compound	symmetry	case	functional	remark	result	experimental value
half-Heusler SnPdHf	-	-	HSE06, corrected for spin-orbit coupling	-	calculated E_g^dir 1.56 eV	-
ZnB₁₂O₂₄H₁₀	P2₁/c, no. 14	-	r2SCAN	-	volume 9 Å³ per atom	volume = 8.94 Å³/atom (296 K, diffraction)
beryllonite (BeNaPO₄)	-	-	HSE06+D3	-	volume 10 Å³ per atom	volume = 10.65 Å³/atom (diffraction)
Ta₂NiBa₃O₉	P-3m1, no. 164	-	HSE06+D3	-	static dielectric constant κ 23	static permittivity = 23 (perovskite, ceramic, microwave, about 7 GHz)
fersmite (Nb₂CaO₆)	-	using the r²SCAN-relaxed structure	PBEsol	on the structure from r²SCAN	optical permittivity ε_opt 4.73	-
α-MnAs	-	-	PET-OMat (a learned potential that was trained on PBE), at its own relaxed structure and not DFT's	-	formation enthalpy -0.2 eV/atom	formation enthalpy = -0.304 eV/atom (298 K)
hexagonal HfB₂	-	-	HSE06	-	formation enthalpy -1.1 eV/atom	formation enthalpy = -80 kcal/mol, or -1.16 eV/atom (298 K)
CsB₃O₅	P2₁2₁2₁, no. 19	-	HSE06+D3	-	unit-cell parameter a 5.996 Å; b-axis lattice constant 8.419 Å; unit-cell parameter c 9.499 Å	a = 6.213, b = 8.521, c = 9.17 Å (diffraction, on the paper's own axes)
cubic perovskite CaCsCl₃	Pm-3m, no. 221	-	r²SCAN+rVV10	-	volume 31 Å³ per atom	-
orthorhombic FeLaO₃	-	-	vdW-DF3-opt2	-	magnetic moment 0.6 μ_B/atom	saturation moment per atom = 0.0088 μB (orthorhombic perovskite, single crystal, in a saturating field, weak ferromagnetic moment of canted antiferromagnet, bulk)
filled skutterudite Os₄CeP₁₂	-	-	optB86b-vdW	-	isotropic shear modulus 121 GPa; orientation-averaged Young's modulus 297 GPa; Poisson coefficient ν in the isotropic approximation 0.224; single-crystal elastic constant C11 348 GPa; single-crystal elastic constant C12 94.5 GPa; single-crystal elastic constant C13 94.5 GPa	-
fcc Ir	-	-	PBEsol	-	bulk elastic modulus 389 GPa	bulk modulus = 370 GPa (polycrystal, 298 K)
orthorhombic GaLiSe₂	-	-	PBEsol	-	volume 23 Å³ per atom	volume = 22.98 Å³/atom (diffraction)
alpha-Co₂Si	-	-	HSEsol	-	unit-cell parameter a 4.796 Å; b-axis lattice constant 3.755 Å; unit-cell parameter c 7.001 Å	a = 4.918, b = 3.738, c = 7.109 Å (diffraction, on the paper's own axes)
SnMn₃	P6₃/mmc, no. 194	-	vdW-DF-cx	-	single-crystal elastic constant C33 256 GPa; single-crystal elastic constant C44 35.8 GPa; single-crystal elastic constant C66 71.3 GPa	C33 = 165.3 GPa (hexagonal kagome, antiferromagnetic, single crystal, 300 K, resonant ultrasound spectroscopy), C44 = 52 GPa (hexagonal kagome, antiferromagnetic, single crystal, 300 K, resonant ultrasound spectroscopy), C66 = 50.8 GPa (hexagonal kagome, antiferromagnetic, single crystal, 300 K, resonant ultrasound spectroscopy)
MnB4	P21/c	-	rVV10	-	single-crystal elastic constant C33 525 GPa; single-crystal elastic constant C44 233 GPa; single-crystal elastic constant C66 228 GPa	-
FeB-type TiB	-	-	optB88-vdW	-	magnetic moment 0.0 μ_B/atom	-
GaF₃	R-3c, no. 167	using the r²SCAN-relaxed structure	r²SCAN with independent particles and HSE06's gap, where absorption reaches 1 per μm	-	calculated optical band gap 8.01 eV	band gap = 9.8 eV
ZnHoCsTe₃	Cmcm, no. 63	-	HSE06	-	unit-cell parameter a 4.415 Å; b-axis lattice constant 17.212 Å; unit-cell parameter c 11.662 Å	a = 4.376, b = 16.721, c = 11.582 Å (153 K, diffraction, on the paper's own axes)
C15 LuFe2	Fd-3m	-	r²SCAN+rVV10	-	μ_spin(Lu) 0.46 Bohr magnetons; μ_spin(Fe) 2.48 Bohr magnetons	ordered moment = 1.7 μB (for Fe, by neutron diffraction)
rhombohedral GeTe	-	-	RPBE	-	unit-cell parameter a 4.259 Å; unit-cell parameter c 11.357 Å	a = 4.17, c = 10.66 Å (rhombohedral)
corundum-type Ta₂Mg₄O₉	-	-	revPBE+D3	-	top Γ-point phonon frequency ν_max with the long-range dipole-dipole (LO-TO) correction 803 cm-1	-
GaBa₂Se₄	P2₁/c, no. 14	-	PBEsol	-	unit-cell parameter a 13.124 Å; b-axis lattice constant 6.398 Å; unit-cell parameter c 20.398 Å; interaxial angle β 104.26 °	a = 13.239, b = 6.431, c = 20.643 Å (single crystal, single-crystal X-ray diffraction, on the paper's own axes)
defect chalcopyrite CdIn2Te4	I-4	on the r2SCAN+rVV10 structure	HISS	-	calculated band gap E_g 1.9 eV	band gap = 1.26 eV
B1 BaO	-	-	B3LYP	without LO-TO splitting	highest-frequency Γ mode without LO–TO splitting 99 cm-1	highest zone-centre phonon = 146 cm⁻¹ (infrared TO mode)
MnTbO₃	Pnma, no. 62	-	r²SCAN+U	-	volume 11 Å³ per atom	volume = 11.43 Å³/atom (diffraction)
hexagonal Laves phase Mg₂Ca	-	-	BEEF-vdW	-	volume 29 Å³ per atom	volume = 28.74 Å³/atom (293 K, diffraction)
WNiBa₂O₆	Fm-3m, no. 225	-	r²SCAN0	in its own antiferromagnetic order	magnetic moment 0.0 μ_B/atom	-
higher manganese silicide Mn₁₅Si₂₆	-	-	B3LYP	-	volume 13 Å³ per atom	volume = 12.18 Å³/atom (diffraction)
ferrosilite (FeSiO₃)	Pbca, no. 61	-	PBE+D3	D3 may have made this false; it relaxed far from the starting structure; in its own antiferromagnetic order	magnetic moment 0.0 μ_B/atom	-
ilmenite TiNiO₃	-	-	PBE+U	-	top Γ-point phonon frequency ν_max with the long-range dipole-dipole (LO-TO) correction 745 cm-1	-
cubic MnKCs₂F₆	-	-	SCAN	-	bulk elastic modulus 42 GPa	-